DFT results

[r2SCAN] Ta3WMo2, (100) film, about 9 Å thick (on the ordered crystal's own axes), with Ru for the outermost Mo (remark: doubtful): mean density of states in a window of roughly ±0.2 eV centred on E_F = 0.757 states/eV per atom
[r2SCAN] Ta2W2VC5 in No. 139, neutral O_i, 50-site supercell, all Δμ = 0 relative to the elemental phases (remark: doubtful: the cells may differ in a second way, such as a distortion that only some of them made, so their differences needn't come from the stated change): formation energy E_f = 2.46 eV
[r²SCAN+SOC] TaNbW2Se8 in No. 156, In_W (site 2 of 2), sublattice concentration 1/8 (remark: doubtful: the cells may differ in a second way, such as a distortion that only some of them made, so their differences needn't come from the stated change): mean density of states in a window of roughly ±0.4 eV centred on E_F = 0.462 states/eV per atom
[PBEsol] CrSbSe in P213, neutral Sb vacancy, 24-atom cell: net spin magnetic moment per cell = 25 μB, max. atomic spin moment m_s = 3.177 μB
[r²SCAN+rVV10] kagome-staircase Ni3V2O8, Al_V, sublattice concentration 1/4: calculated largest gap near E_F = 0.673 eV, calculated HOMO-LUMO gap = 0.034 eV; vs experiment: undoped Ni3V2O8 (Kagome staircase, commensurate antiferromagnetic state, Cmce): band gap 2.35 eV (single crystal, 1.6 K, optical absorption)
[r²SCAN+SOC] RbGeO6I in No. 149, neutral Ar_i, 27-atom host supercell: calculated largest gap near E_F = 3.414 eV, calculated HOMO-LUMO gap = 3.414 eV
[HSE06] Au3Cu in Pm-3m, Hf substituting for Au, 3.7% Hf: mean density of states in a window of roughly ±0.4 eV centred on E_F = 0.249 states/eV per atom
[HSE06] Pt2Ni5(001) surface in No. 12, film thickness 5.7 Å (remark: doubtful: it includes the strain energy of another functional's geometry): surface energy = 1.78 J/m²
[vdW-DF-cx] Cd4Zn4Se7Te in No. 25, neutral Zn_i, 32-site supercell, all Δμ = 0 relative to the elemental phases (remark: doubtful: it includes the strain energy of another functional's geometry): formation energy E_f = 2.43 eV
[PBEsol] FeSeO(010) surface in No. 14, film thickness 10.3 Å: mean density of states in a window of roughly ±0.2 eV centred on E_F = 0.803 states/eV per atom, spin polarization near the Fermi level = -39.76 %, max. atomic spin moment m_s = 2.744 μB
[r2SCAN] Cd5S3Se2 in No. 5, Cu_Cd (site 1 of 3), sublattice concentration 1/15: cell parameter a = 13.10 Å, unit-cell edge length b = 5.981 Å, unit-cell edge length c = 9.275 Å, mean dopant-site bond length (CN = 4) = 2.367 Å, relative change in mean atomic volume = -2.211 %
[HSE06] InBi in P63mc, (11-20) surface, 9.5 Å film: calculated minimum direct band gap = 0.839 eV